First-principles data

crystal & space group & system & theory & remark & VBM depth below vacuum [eV] & lab value \\
\hline
PtS₂ & - & neutral antisite Pt on the S sublattice in a sheet, supercell size: 36 atoms & revTPSS & doubtful & 6.14 & - \\
TiO2 & Pnma & (001) surface, 9.0 Å film & r2SCAN meta-GGA & - & 6.89 & TiO2 (P42/mnm): ionisation energy = 7.36 eV (single crystal, (001) face, photoelectron spectroscopy) \\
RbKC2 & Pnma & (010) surface, 11.4 Å film & r2SCAN meta-GGA & - & 3.65 & - \\
Zn2HfO4 & Pbam & (010) surface, 14.4 Å film & r2SCAN meta-GGA & - & 6.14 & - \\
Mg2Si3O8 & C2/m & (110) surface, 4.7 Å film & HSE06 hybrid DFT & - & 8.93 & - \\
Hf₂ZrSiC₄ & P3m1 & (112̄0) surface plane, 7.0 Å thick layer & r2SCAN meta-GGA & - & 3.72 & - \\
RbNaZnS₂ & C2/c & (001) surface plane, 10.6 Å thick layer & HSE06 hybrid DFT & - & 5.06 & - \\
Cs₂SrZn₂Se₄ & C2/m & (010) surface plane, 6.3 Å thick layer & MS0 & - & 3.61 & - \\
AgGaS₂ & Pmn2₁ & (100) surface plane, 7.8 Å thick layer & r2SCAN meta-GGA & - & 5.98 & - \\
Sc2MoO6 & P42/mnm & (001) surface, 18.5 Å film & r2SCAN+D3(BJ)-ATM & - & 4.62 & - \\
Hf₂Pt₂S₃Se₅ & - & ultrathin sheet & TASK & doubtful & 5.84 & - \\
CsMgBi & P4/nmm & (100) surface plane, 10.0 Å thick layer & HSE06 hybrid DFT & - & 3.33 & - \\